AlGaZn4As2Se4 (#3) | DFT-r2SCAN | K_0 66 GPa
Zn5Ag2Ni(100) surface (#38), sites: 2 | RPA, on RPBE's structures (remark: relaxed again to a volume 15% larger than its try's) | CO adsorption energy (RPA) -1.01 eV
Sc3Sr2Ge4(011) surface (#62) | DFT-r2SCAN | electron work function 3.2 eV
TlDySe2 (R-3m) | HSE06+D3 (remark: 4f levels left out) | calculated minimum direct band gap 2.50 eV | calculated E_g^SOC 1.50 eV
In2Mg3Si3O12 (#62) | DFT-PBEsol | calculated band gap 3.6 eV
Ta2Zr2LiC3O2(0001) surface (#166) | DFT-r2SCAN | surface energy σ 0.8 J/m2
ZnTe (F-43m) | r2SCAN+rVV10 | shear modulus μ 25 GPa | E 65 GPa [measured: shear modulus 23 GPa (polycrystal, 298 K), Young's modulus 61.1 GPa]
Li11N4H(10-10) surface (#186) | DFT-r2SCAN (remark: may be polar) | surface energy σ 1.2 J/m2
Zr2PTe2 (#164) | r2SCAN+rVV10 | formation energy per atom -1.3 eV atom⁻¹
α-Ga2O3 (#167), ion: Cu, by: interstitial, directions: 1 | a search for hops corrected in HSE06 (with a learned potential, which alone relaxed some or all structures) | HSE06 migration barrier of interstitial Cu along the lowest-energy path 1.32 eV
ZrPbO3 (#161) | DFT-r2SCAN | shear modulus μ 55 GPa | E 136 GPa
SnS2 (#166) | r2SCAN+rVV10 | mass density 4.34 g cm⁻³ | energy above the convex hull of competing phases -84 meV per atom | atomization energy per atom 3.73 eV atom⁻¹ [measured: SnS2 (P-3m1): cohesive energy 3.49 eV per atom (heats of formation); SnS2 (hexagonal, P-3m1): density 4.51 g/cm³]
TaSeS (#62) | r2SCAN+rVV10 | mass density 7.66 g cm⁻³ | energy above the convex hull of competing phases 0 meV per atom
BaMg2Bi2 (P-3m1), neutral Mg vacancy | DFT-r2SCAN | total magnetic moment change ΔM upon vacancy formation 0.80 μB
RuTi3O8 (#71) | DFT-r2SCAN | formation energy per atom -2.7 eV atom⁻¹
MgBi2S4 (#227), Pb_Bi center | r2SCAN, against HSE06's band edges | acceptor level above the VBM 0.63 eV | deepest defect transition level, from the nearer of the VBM and CBM 0.63 eV | defect capture barrier E_b (classical) 1.01 eV
Zr5Sc2Li2N8 (#156) | DFT-r2SCAN | volume per atom 11 Å^3/atom
Ba24(BO3)8P7F (Cm) | DFT-r2SCAN | volume per atom 23 Å^3/atom
SrBaSF2 (#156) | DFT-r2SCAN | formation energy per atom -3.5 eV atom⁻¹
MoSn3AlHg4Ag7Te8Se8 (#1) | r2SCAN+rVV10 | formation energy per atom -0.2 eV atom⁻¹
La4Rb2O4Te3 (#139) | DFT-r2SCAN | calculated band gap 2.2 eV
CaB2O4(I) | a hybrid's calculation of manganese's light (HSE06 ΔSCF on r2SCAN+U's structure, scaled to measurement) | photon energy of Mn(II) emission 2.36 eV
Y2NaTe4 (#166) | r2SCAN+rVV10 | mass density 5.15 g cm⁻³ | atomization energy per atom 4.22 eV atom⁻¹ | N(E_F) 0.469 per eV per atom
PbF2 (Fm-3m), (110) surface | r2SCAN+rVV10 | surface energy σ 0.4 J/m2